First-principles data

- PdAu [I41/amd]: r2SCAN meta-GGA atomic volume 16 Å³ per atom
- La4BiTe7 [P-4m2]: r²SCAN+rVV10 atomic volume 32 Å³ per atom
- La2Hg3Sn3 [Pmmm]: r2SCAN meta-GGA atomic volume 27 Å³ per atom
- MgMnGa4Se8 [P-4]: r²SCAN+rVV10 atomic volume 25 Å³ per atom
- V6O13 [C2/m]: r2SCAN meta-GGA atomic volume 11 Å³ per atom [lab value: volume 11.49 Å³/atom (diffraction)]
- Zr5Se8 [Cm]: r²SCAN+rVV10 atomic volume 24 Å³ per atom
- Fe4CoSn [P4/mmm]: r2SCAN meta-GGA atomic volume 13 Å³ per atom
- Ca3AgZn [P21/m]: revTPSS atomic volume 29 Å³ per atom
- BaY2S4 [Pnma]: r2SCAN meta-GGA atomic volume 26 Å³ per atom
- Mn2Rh [I4/mmm]: r2SCAN meta-GGA atomic volume 14 Å³ per atom
- PbCu2CdTe3Se [Cm]: r²SCAN+rVV10 atomic volume 29 Å³ per atom
- BaMg2Cu [Cmcm]: r2SCAN meta-GGA atomic volume 28 Å³ per atom